Na₃AlAs₂ (space group Ibam), P on the As site, on 1 of 16 sublattice sites | hybrid DFT (HSE06) (remark: doubtful: it includes the strain energy of another functional's geometry) | substitution energy E_sub: 0.05 eV
MgZn₂F₆ (space group P-31m), (10-10)-oriented surface, 17.7 Å thick film | HSEsol | calculated bandgap energy: 6.59 eV
RuB2 (space group Pmmn) | hybrid DFT (HSE06) | average DOS within approximately ±0.4 eV of the Fermi level: 0.138 states/eV per atom | polycrystalline shear modulus in the Voigt-Reuss-Hill approximation: 192.9 GPa | Young's modulus (Voigt–Reuss–Hill average): 480.3 GPa | Poisson's ratio (Hill): 0.245 | v_L (polycrystal): 8.607 km s⁻¹ | polycrystalline transverse sound velocity: 5.005 km s⁻¹; vs expt.: Young's modulus 366 GPa (polycrystal, nanoindentation)
Fe₂Pd₈Ag (space group C2/m), (100)-oriented surface, 13.2 Å thick film | hybrid DFT (HSE06) | magnetic moment: 0.86 μ_B/atom